Relaxed structures from a DFT study of Pt on Al's site in Al2O3 (R-3c); Pt relaxed off the site

They can include metastable forms, forms that only their symmetry keeps from distorting, and reference structures, such as a clean host or a free molecule. Many lattices were held, and may come from another functional.

A supercell with the defect (31 Al, 48 O and 1 Pt atoms, charge -3), relaxed in r2SCAN:
80
Lattice="-4.7539 -8.2341 0 -9.5079 0 0 -4.7539 -2.7447 -8.6536" pbc="T T T"
Al -9.551 -8.293 -8.364
Al -14.213 -8.213 -8.415
Al -7.19 -4.208 -8.445
Al -11.881 -4.11 -8.389
Pt -9.67 -10.585 -7.613
O -13.41 -9.578 -7.575
O -8.195 -9.308 -7.571
O -15.761 -8.26 -7.571
O -11.275 -8.263 -7.591
O -13.538 -6.791 -7.572
O -8.79 -6.762 -7.568
O -10.965 -5.511 -7.567
O -6.226 -5.501 -7.578
O -13.421 -4.461 -7.598
O -8.839 -4.277 -7.583
O -11.102 -2.651 -7.564
O -6.853 -2.756 -7.544
Al -7.102 -6.894 -6.734
Al -11.945 -6.836 -6.714
Al -9.472 -2.742 -6.73
Al -9.517 -5.502 -6.259
Al -14.273 -5.369 -6.252
Al -16.632 -9.665 -6.189
Al -11.81 -9.624 -6.238
O -14.974 -9.715 -5.38
O -12.623 -8.121 -5.385
O -7.836 -8.109 -5.381
O -10.431 -6.85 -5.392
O -15.17 -6.835 -5.39
O -12.611 -5.605 -5.384
O -7.874 -5.602 -5.417
O -10.228 -4.019 -5.397
O -8.079 -2.735 -5.371
O -5.523 -4.073 -5.305
O -12.694 -2.72 -5.277
O -10.347 -9.609 -5.21
Al -11.88 -4.115 -4.55
Al -7.134 -4.115 -4.563
Al -14.259 -8.218 -4.534
Al -9.5 -8.215 -4.542
Al -4.759 -2.735 -4.288
Al -11.892 -6.868 -4.082
Al -7.117 -6.854 -4.097
Al -9.503 -2.731 -4.077
O -6.214 -8.248 -3.264
O -8.775 -6.956 -3.256
O -6.443 -5.364 -3.253
O -8.603 -4.121 -3.251
O -10.971 -8.185 -3.18
O -13.529 -6.968 -3.24
O -11.147 -5.382 -3.247
O -3.829 -4.112 -3.247
O -11.125 -2.87 -3.205
O -6.406 -2.861 -3.234
O -8.78 -1.25 -3.218
O -4.03 -1.256 -3.24
Al -9.502 -5.486 -2.401
Al -4.766 -5.468 -2.432
Al -7.122 -1.383 -2.407
Al -2.384 -1.373 -2.435
Al -9.514 -8.258 -1.938
Al -11.896 -4.122 -1.936
Al -7.121 -4.119 -1.944
Al -14.269 -8.212 -1.791
O -5.621 -6.668 -1.287
O -7.881 -8.365 -1.136
O -12.544 -8.338 -1.092
O -10.202 -6.749 -1.103
O -12.804 -5.498 -1.128
O -8.062 -5.488 -1.1
O -10.232 -4.228 -1.102
O -5.489 -4.23 -1.082
O -7.853 -2.653 -1.126
O -3.137 -2.664 -1.081
O -10.462 -1.434 -1.112
O -5.669 -1.391 -1.076
Al -7.156 -6.892 -0.228
Al -11.795 -6.811 -0.244
Al -9.476 -2.768 -0.22
Al -4.788 -2.78 -0.229

A supercell with the defect (63 Al, 96 O and 1 Pt atoms, charge -3), relaxed in r2SCAN:
160
Lattice="9.5079 -5.4894 -4.3268 0 10.9788 -4.3268 9.5079 5.4894 4.3268" pbc="T T T"
Pt 9.371 5.881 -7.618
Al 9.504 2.87 -6.239
Al 7.215 6.838 -6.232
Al 11.871 6.78 -6.177
O 8.587 1.382 -5.409
O 11.167 2.612 -5.391
O 6.175 5.498 -5.383
O 13.554 6.737 -5.397
O 6.396 8.355 -5.401
O 11.181 8.355 -5.379
O 3.854 9.596 -5.415
O 8.738 4.149 -5.28
O 11.074 5.499 -5.257
O 8.673 6.849 -5.203
Al 9.504 0 -4.577
Al 7.125 4.125 -4.551
Al 4.761 8.225 -4.573
Al 14.234 8.225 -4.568
Al 11.889 4.104 -4.539
Al 9.516 8.245 -4.532
Al 9.506 5.492 -4.265
Al 7.14 1.382 -4.088
Al 11.881 1.367 -4.096
Al 4.754 5.492 -4.095
Al 14.26 5.484 -4.075
Al 16.588 9.528 -4.114
Al 2.39 9.611 -4.063
Al 7.136 9.594 -4.083
Al 11.885 9.605 -4.098
Al 9.461 -2.795 -4.041
O 7.734 -2.777 -3.277
O 12.807 -0.002 -3.255
O 5.486 1.271 -3.253
O 3.104 5.377 -3.252
O 17.352 5.379 -3.253
O 17.551 8.216 -3.252
O 0.856 9.228 -3.27
O 14.924 9.451 -3.259
O 12.608 11.088 -3.251
O 10.836 -3.795 -3.242
O 10.22 -1.25 -3.248
O 8.042 0.011 -3.238
O 10.236 1.264 -3.245
O 7.836 2.829 -3.192
O 12.616 2.846 -3.243
O 5.669 4.116 -3.248
O 10.44 4.113 -3.219
O 15.174 4.119 -3.245
O 7.855 5.364 -3.213
O 12.654 5.367 -3.183
O 5.494 6.968 -3.244
O 10.229 6.983 -3.212
O 14.994 6.96 -3.238
O 3.334 8.215 -3.25
O 12.784 8.213 -3.245
O 8.041 8.286 -3.168
O 5.496 9.496 -3.24
O 10.242 9.505 -3.241
O 16.919 11.005 -3.237
O 3.168 11.074 -3.242
O 7.87 11.087 -3.25
Al 7.1 -1.354 -2.392
Al 11.897 -1.423 -2.43
Al 14.254 2.746 -2.405
Al 4.765 2.754 -2.415
Al 9.508 2.758 -2.411
Al 11.863 6.846 -2.404
Al 2.346 6.871 -2.417
Al 7.15 6.855 -2.411
Al 16.657 6.865 -2.392
Al 4.775 10.976 -2.399
Al 9.515 10.975 -2.403
Al 14.282 10.991 -2.418
Al 4.749 -0.003 -1.935
Al 9.514 -0.006 -1.934
Al 14.248 -0.002 -1.947
Al 2.377 4.116 -1.934
Al 7.157 4.132 -1.925
Al 11.865 4.126 -1.919
Al 16.635 4.113 -1.928
Al 4.755 8.225 -1.93
Al 9.507 8.218 -1.915
Al 14.251 8.23 -1.93
Al 11.891 12.345 -1.941
Al 7.142 12.352 -1.932
O 8.588 -1.357 -1.069
O 13.344 -1.363 -1.076
O 1.739 -0.096 -1.103
O 6.4 -0.102 -1.085
O 11.159 -0.112 -1.09
O 15.879 -0.123 -1.141
O 4.078 1.497 -1.105
O 8.793 1.477 -1.078
O 13.509 1.484 -1.111
O 1.459 2.745 -1.131
O 10.965 2.741 -1.078
O 6.237 2.753 -1.078
O 15.675 2.759 -1.101
O 4.049 4.021 -1.12
O 8.79 4.004 -1.06
O 13.515 4.014 -1.073
O 18.282 4.033 -1.096
O 1.656 5.587 -1.076
O 6.402 5.605 -1.086
O 11.152 5.602 -1.058
O 15.906 5.598 -1.082
O 3.834 6.856 -1.089
O 8.589 6.861 -1.059
O 13.336 6.869 -1.074
O 6.393 8.119 -1.081
O 11.156 8.125 -1.073
O 15.894 8.121 -1.075
O 4.045 9.703 -1.065
O 8.786 9.719 -1.078
O 13.523 9.713 -1.088
O 6.223 10.976 -1.088
O 10.97 10.966 -1.106
O 8.782 12.227 -1.092
O 13.519 12.237 -1.077
O 6.373 13.812 -1.094
O 11.172 13.814 -1.13
O 8.558 15.026 -1.113
Al 11.881 1.366 -0.251
Al 4.757 5.496 -0.255
Al 2.481 1.438 -0.241
Al 7.155 1.364 -0.244
Al 16.572 1.364 -0.232
Al 9.507 5.49 -0.172
Al 14.257 5.503 -0.242
Al 7.125 9.601 -0.247
Al 11.886 9.609 -0.246
Al 9.55 13.682 -0.216
Al 4.843 2.772 0.227
Al 9.518 2.754 0.243
Al 14.229 2.775 0.232
Al 7.134 6.864 0.239
Al 11.875 6.864 0.246
Al 9.496 10.948 0.235
O 5.522 4.256 1.05
O 7.846 8.382 1.034
O 5.71 1.363 1.073
O 10.424 1.362 1.069
O 15.066 1.43 1.069
O 7.862 2.628 1.075
O 12.59 2.643 1.061
O 3.301 2.726 1.071
O 10.234 4.226 1.098
O 14.964 4.259 1.079
O 8.047 5.487 1.066
O 12.806 5.497 1.079
O 5.474 6.765 1.064
O 10.244 6.753 1.092
O 12.624 8.346 1.072
O 10.432 9.591 1.06
O 10.232 12.35 1.073
Al 7.149 4.137 1.906
Al 11.872 4.118 1.928
Al 9.498 8.242 1.909
Al 9.5 5.529 2.599
O 8.617 7.077 3.05

A supercell with the defect (31 Al, 48 O and 1 Pt atoms, charge -3), relaxed in HSE06:
80
Lattice="-4.7509 -8.2288 0 -9.5018 0 0 -4.7509 -2.7429 -8.6486" pbc="T T T"
Al -9.542 -8.289 -8.36
Al -14.202 -8.206 -8.41
Al -7.182 -4.202 -8.441
Al -11.872 -4.106 -8.385
Pt -9.654 -10.583 -7.605
O -13.399 -9.571 -7.573
O -8.188 -9.302 -7.568
O -15.749 -8.254 -7.569
O -11.262 -8.261 -7.587
O -13.526 -6.785 -7.57
O -8.783 -6.757 -7.565
O -10.955 -5.507 -7.564
O -6.22 -5.495 -7.576
O -13.413 -4.457 -7.597
O -8.83 -4.273 -7.58
O -6.84 -2.745 -7.551
O -11.093 -2.65 -7.561
Al -7.096 -6.89 -6.734
Al -11.935 -6.831 -6.713
Al -9.462 -2.739 -6.73
Al -9.508 -5.497 -6.255
Al -14.262 -5.364 -6.25
Al -16.621 -9.66 -6.186
Al -11.797 -9.617 -6.237
O -14.963 -9.709 -5.379
O -12.612 -8.115 -5.384
O -7.829 -8.103 -5.379
O -15.158 -6.83 -5.389
O -10.423 -6.845 -5.391
O -12.6 -5.6 -5.383
O -7.867 -5.598 -5.416
O -10.219 -4.015 -5.395
O -8.07 -2.733 -5.372
O -5.517 -4.071 -5.301
O -12.683 -2.718 -5.272
O -10.339 -9.601 -5.206
Al -7.127 -4.113 -4.562
Al -14.248 -8.212 -4.537
Al -9.492 -8.208 -4.541
Al -11.869 -4.112 -4.549
Al -4.753 -2.733 -4.287
Al -11.882 -6.863 -4.081
Al -7.111 -6.85 -4.097
Al -9.494 -2.729 -4.077
O -6.207 -8.241 -3.265
O -8.768 -6.951 -3.256
O -6.437 -5.362 -3.251
O -8.595 -4.118 -3.252
O -10.964 -8.179 -3.179
O -13.519 -6.963 -3.24
O -11.138 -5.377 -3.247
O -3.823 -4.109 -3.244
O -11.115 -2.867 -3.203
O -6.4 -2.86 -3.233
O -4.026 -1.254 -3.239
O -8.772 -1.249 -3.22
Al -9.494 -5.482 -2.402
Al -4.76 -5.464 -2.431
Al -7.115 -1.382 -2.409
Al -2.381 -1.371 -2.436
Al -9.508 -8.252 -1.938
Al -11.887 -4.118 -1.935
Al -7.114 -4.116 -1.944
Al -14.257 -8.207 -1.8
O -5.611 -6.667 -1.281
O -7.876 -8.358 -1.139
O -12.538 -8.332 -1.093
O -10.195 -6.744 -1.104
O -12.794 -5.493 -1.129
O -8.055 -5.485 -1.102
O -10.223 -4.224 -1.103
O -5.483 -4.228 -1.081
O -7.846 -2.651 -1.128
O -3.132 -2.66 -1.081
O -10.452 -1.427 -1.112
O -5.665 -1.39 -1.076
Al -7.153 -6.888 -0.231
Al -11.787 -6.805 -0.245
Al -9.468 -2.764 -0.223
Al -4.783 -2.778 -0.232

A supercell with the defect (31 Al, 48 O and 1 Pt atoms, charge -3), relaxed in PBEsol:
80
Lattice="-4.7727 -8.2666 0 -9.5455 0 0 -4.7727 -2.7555 -8.6721" pbc="T T T"
Al -7.213 -4.226 -8.465
Al -9.589 -8.32 -8.392
Al -14.267 -8.247 -8.43
Al -11.928 -4.122 -8.406
Pt -9.715 -10.63 -7.653
O -13.452 -9.616 -7.589
O -8.238 -9.356 -7.591
O -15.829 -8.305 -7.583
O -11.315 -8.294 -7.609
O -13.594 -6.812 -7.586
O -8.824 -6.787 -7.587
O -11.006 -5.53 -7.584
O -6.247 -5.527 -7.597
O -13.48 -4.469 -7.614
O -8.87 -4.293 -7.602
O -11.144 -2.658 -7.582
O -6.874 -2.774 -7.546
Al -7.131 -6.922 -6.752
Al -11.99 -6.859 -6.731
Al -9.505 -2.753 -6.746
Al -11.856 -9.658 -6.251
Al -9.552 -5.522 -6.271
Al -14.33 -5.391 -6.265
Al -16.693 -9.702 -6.205
O -15.029 -9.754 -5.392
O -12.668 -8.152 -5.396
O -7.864 -8.14 -5.396
O -15.229 -6.863 -5.402
O -10.473 -6.875 -5.406
O -12.658 -5.627 -5.397
O -7.902 -5.626 -5.431
O -10.264 -4.032 -5.411
O -8.11 -2.743 -5.381
O -5.542 -4.087 -5.32
O -12.744 -2.731 -5.296
O -10.379 -9.649 -5.234
Al -9.535 -8.246 -4.558
Al -11.922 -4.129 -4.566
Al -7.16 -4.13 -4.579
Al -14.312 -8.25 -4.54
Al -4.774 -2.746 -4.302
Al -11.937 -6.894 -4.088
Al -7.142 -6.881 -4.103
Al -9.537 -2.739 -4.082
O -6.235 -8.28 -3.271
O -8.807 -6.985 -3.263
O -11.189 -5.401 -3.254
O -6.47 -5.38 -3.264
O -8.633 -4.136 -3.258
O -3.839 -4.124 -3.258
O -4.045 -1.26 -3.251
O -11.008 -8.217 -3.191
O -13.58 -6.995 -3.246
O -11.167 -2.885 -3.214
O -6.427 -2.871 -3.245
O -8.814 -1.252 -3.223
Al -4.782 -5.485 -2.45
Al -9.536 -5.508 -2.409
Al -7.146 -1.387 -2.42
Al -2.391 -1.38 -2.448
Al -9.546 -8.29 -1.941
Al -11.941 -4.139 -1.938
Al -7.147 -4.134 -1.946
Al -14.325 -8.241 -1.771
O -5.646 -6.681 -1.301
O -12.584 -8.371 -1.099
O -7.904 -8.4 -1.136
O -10.237 -6.775 -1.104
O -12.856 -5.519 -1.131
O -8.092 -5.51 -1.102
O -10.271 -4.249 -1.102
O -5.506 -4.245 -1.087
O -7.88 -2.66 -1.128
O -3.148 -2.673 -1.088
O -10.505 -1.449 -1.12
O -5.69 -1.395 -1.081
Al -7.174 -6.92 -0.229
Al -11.841 -6.839 -0.249
Al -9.512 -2.779 -0.224
Al -4.805 -2.788 -0.235
